First-principles data

crystal; space group; case; method; remark; result; lab value
tetragonal TlS; I4/mcm; Zn substituting for Tl (4-fold site), 1 in 16; optB88-vdW; -; "calculated largest spacing between adjacent energy levels near the Fermi level 0.430 eV; calculated energy of the lowest unoccupied state relative to the highest occupied state 0.000 eV"; undoped TlS (I4/mcm): band gap 0.9 eV
ordered PbS₀.₆₂₅Se₀.₃₇₅; Pmm2, No. 25; -; r2SCAN meta-GGA; -; "calculated largest spacing between adjacent energy levels near the Fermi level 0.641 eV; calculated energy of the lowest unoccupied state relative to the highest occupied state 0.641 eV"; -
RbC₂N₂I₃; Pmmn, No. 59; Te_I (1-fold site), 1 out of 12; HSEsol; -; "calculated largest spacing between adjacent energy levels near the Fermi level 2.316 eV; calculated energy of the lowest unoccupied state relative to the highest occupied state 1.306 eV; net magnetic moment of the simulation cell (spin only) 1 Bohr magnetons; largest atomic spin magnetic moment 0.199 Bohr magnetons"; -
ordered Ga₀.₃₇₅Al₀.₆₂₅P; R3m, No. 160; neutral Al_P (site 7 of 8), 48-atom simulation cell; HSE06 hybrid DFT; -; "calculated largest spacing between adjacent energy levels near the Fermi level 0.686 eV; calculated energy of the lowest unoccupied state relative to the highest occupied state 0.000 eV"; -
Ba₂LaNbO₆; C2/m, No. 12; Mn_Nb, 1 out of 4; HSE06 hybrid DFT; -; "calculated largest spacing between adjacent energy levels near the Fermi level 2.911 eV; calculated energy of the lowest unoccupied state relative to the highest occupied state 0.524 eV; net magnetic moment of the simulation cell (spin only) 2 Bohr magnetons; largest atomic spin magnetic moment 2.668 Bohr magnetons"; -
orthorhombic barium orthosilicate; -; Fe_Si, 1 out of 4; HSE06 hybrid DFT; -; "calculated largest spacing between adjacent energy levels near the Fermi level 2.280 eV; calculated energy of the lowest unoccupied state relative to the highest occupied state 2.280 eV; net magnetic moment of the simulation cell (spin only) 4 Bohr magnetons; largest atomic spin magnetic moment 3.045 Bohr magnetons"; -
1T-platinum disulfide; -; Nb_Pt, 1 out of 9; HSE06 hybrid DFT; doubtful; calculated largest spacing between adjacent energy levels near the Fermi level 0.650 eV; undoped PtS2 (P-3m1): band gap 0.95 eV
Ta2VO6; P42/mnm; Mg substituting for Ta, 1 in 8; mTASK; "not the ground state; doubtful"; calculated largest spacing between adjacent energy levels near the Fermi level 0.491 eV; -
CsC; Pnma, No. 62; -; r2SCAN meta-GGA; -; "calculated largest spacing between adjacent energy levels near the Fermi level 3.448 eV; calculated energy of the lowest unoccupied state relative to the highest occupied state 3.448 eV"; -
Ca₃Zr₃Te₃S₂O₁₆; P1, No. 1; intermediate pair; DD-r²SCANH; -; "calculated largest spacing between adjacent energy levels near the Fermi level 4.042 eV; calculated energy of the lowest unoccupied state relative to the highest occupied state 4.042 eV"; -
B4 zinc oxide; -; -; DD-RSH-CAM; -; "calculated largest spacing between adjacent energy levels near the Fermi level 3.947 eV; calculated energy of the lowest unoccupied state relative to the highest occupied state 3.947 eV"; band gap 3.2 eV (bulk)
Mg₅PbGe₆O₁₈; P1, No. 1; close dopant pair; HSE06 hybrid DFT; -; "calculated largest spacing between adjacent energy levels near the Fermi level 3.511 eV; calculated energy of the lowest unoccupied state relative to the highest occupied state 3.511 eV"; -
stishovite (SiO2); P42/mnm; Cr substituting for Si, 1 in 16; r²SCAN+rVV10; doubtful; calculated largest spacing between adjacent energy levels near the Fermi level 1.421 eV; undoped SiO2 (P42/mnm): optical gap 8.75 eV (single crystal, 290 K, optical absorption threshold)
zirconium germanate; I4₁/a, No. 88; substitutional vanadium on the Zr site, 1 out of 8; HSE06 hybrid DFT; -; "calculated largest spacing between adjacent energy levels near the Fermi level 3.182 eV; calculated energy of the lowest unoccupied state relative to the highest occupied state 3.182 eV; net magnetic moment of the simulation cell (spin only) 1 Bohr magnetons; largest atomic spin magnetic moment 0.967 Bohr magnetons"; -
lithium thiophosphate; Pmn2₁, No. 31; -; revPBE0; -; "calculated largest spacing between adjacent energy levels near the Fermi level 4.784 eV; calculated energy of the lowest unoccupied state relative to the highest occupied state 4.784 eV"; -
In₃Ga₄P₆As; Cm, No. 8; neutral As_Ga (site 4 of 4), 28-atom simulation cell; HSE06 hybrid DFT; -; "calculated largest spacing between adjacent energy levels near the Fermi level 0.604 eV; calculated energy of the lowest unoccupied state relative to the highest occupied state 0.604 eV"; -